Computed values

rev-vdW-DF2 gives a two-dimensional crystal of monoclinic BiSbSeTe2 (space group P21/m, #11) (2 ML) a theoretical direct gap Eg,dir of 0.536 eV. SevenNet-l3i5 (machine-learned potential) gives trigonal Hg3Zn3Se5Te (space group P3m1, #156) an elastic stiffness c44 of 9.65 GPa and a Poisson's ratio (Voigt–Reuss–Hill average) of 0.370. r²SCAN gives a Pb-on-Sn substitution (site 2 of 2) in orthorhombic Cu5AuSn2 (space group Amm2, #38) (dopant: Pb, 12.5%) a length of lattice vector a of 4.309 Å, a lattice parameter b of 5.808 Å, a c lattice constant of 9.699 Å, a mean dopant-site bond length (CN = 12) of 2.887 Å and a relative variation of the volume per atom of 1.030 %. r²SCAN gives a (001) slab of cubic aluminium nitride (AlN) (space group Fm-3m, #225) (12.2 Å thin film) (remark: doubtful: it includes the strain energy of another functional's geometry) an E_surf of 1.60 J/m². GGA-PBE predicts that a (110) slab of cubic triiron aluminide (Fe3Al) (space group Fm-3m, #225) (8.1 Å thin film) has an average nearest-neighbor distance ⟨dNN⟩ of 2.459 Å, a separation of the film's two opposite outermost atomic planes of 6.536 Å and a minimum nearest-neighbour distance of 2.410 Å. PBEsol+D3 gives a neutral P-on-As antisite defect (site 2 of 2) in monoclinic ordered GaP0.2As0.8 (space group Cm, #8) (cell size N_atoms = 30) a theoretical maximum bandgap in the neighbourhood of the Fermi energy of 0.809 eV and a theoretical HOMO-LUMO gap of 0.809 eV. Experiment gives undoped GaP0.2As0.8 (alloy, F-43m) a band gap of 1.62 eV (300 K). GGA-PBE predicts that Zn substituting for Al (6-fold site) in InGaAl2O6 (space group Cm) (1 in 6) has a total magnetization of the cell of 1 μ_B and a maximum atom-resolved spin moment of 0.126 μ_B. GGA-PBE gives a neutral C interstitial in 3R-CaSi2 (space group R-3m) (under -1.2% of biaxial strain in the (0001) plane, 48-atom cell) a density of electronic states g(E) within roughly 0.4 eV on either side of the Fermi level of 0.199 states/eV per atom. GGA-PBE gives Ti2MoWC2N2 (space group Pm) a volume of 10.3 Å3/atom. SevenNet-l3i5 (machine-learned potential) gives rhombohedral ScInO3 (space group R-3, #148) an E_f of -2.53 eV atom⁻¹. HSE predicts that monoclinic ordered WS1.5Se0.5 (space group C2/m, #12) has a theoretical maximum bandgap in the neighbourhood of the Fermi energy of 1.387 eV and a theoretical HOMO-LUMO gap of 1.387 eV. LDA predicts that monoclinic ScInGaAlO6 (space group Cm, #8) has a ρ of 5.517 g/cc, an average nearest-neighbor distance ⟨dNN⟩ of 1.895 Å, a length of lattice vector a of 11.70 Å, a lattice parameter b of 3.109 Å, a c lattice constant of 5.873 Å and a β (conventional cell) of 96.45 deg. rVV10 gives a neutral vacant S site (site 3 of 3) in monoclinic MoSTe (space group Cm, #8) (cell size N_atoms = 27) a theoretical maximum bandgap in the neighbourhood of the Fermi energy of 0.410 eV and a theoretical HOMO-LUMO gap of 0.410 eV. GGA-PBEsol predicts that the orthorhombic CoPd2Ni (110) surface (space group Pmm2, #25) (8.5 Å thin film) has an E_surf of 1.85 J/m². rigid-ion Morse (force field) predicts that the (100) surface of rutile GeO2 (space group P42/mnm) (9.0 Å film) has an E_surf of 2.10 J/m². LDA predicts that a B substitutional in rhombohedral graphite (carbon) (substitution level 1/32) (remark: doubtful: it includes the strain energy of another functional's geometry) has a substitution energy E_sub of 1.21 eV. PET-OMAD-S (machine-learned potential) gives a neutral vacant N site (next to 6 Hf) in hexagonal Hf2Zr2CN3 (space group P-6m2, #187) (32-atom supercell, referenced to the pure elements) a formation energy E_f of 4.07 eV. RPBE+U gives the monoclinic KMnS2 (001) surface (space group C2/c, #15) (7.3 Å thin film) a maximum atom-resolved spin moment of 4.073 μ_B. GGA-PBEsol predicts that trigonal TaNbN (space group P3m1, #156) has a length of lattice vector a of 3.095 Å, a c lattice constant of 4.808 Å, a ρ of 11.98 g/cc, an average nearest-neighbor distance ⟨dNN⟩ of 2.152 Å and a minimum nearest-neighbour distance of 2.151 Å. GGA-PBEsol gives the (111) surface of Mg3P2 (space group Pn-3m) (10.4 Å film) an E_surf of 0.46 J/m². r²SCAN gives a neutral vacant Sn site in a sheet of ZrSn2S6 (cell size N_atoms = 27) (remark: doubtful) an ionisation energy of 6.48 eV. LDA gives the trigonal MgCd2SeTe2 (11-20) surface (space group P3m1, #156) (6.7 Å thin film) a theoretical electronic band gap of 1.67 eV. r²SCAN gives an Ag-on-Cu substitution in tetragonal La2CuAl7 (space group P4mm, #99) (substitution level 1/4) a density of electronic states g(E) within roughly 0.4 eV on either side of the Fermi level of 0.345 states/eV per atom. GGA-PBEsol gives an O-on-C substitution in tetragonal hafnium(IV) carbide (HfC) (space group I4/mmm, #139) (+1% biaxial strain in the (001) plane, 1/16 doping) a density of electronic states g(E) within roughly 0.4 eV on either side of the Fermi level of 0.169 states/eV per atom.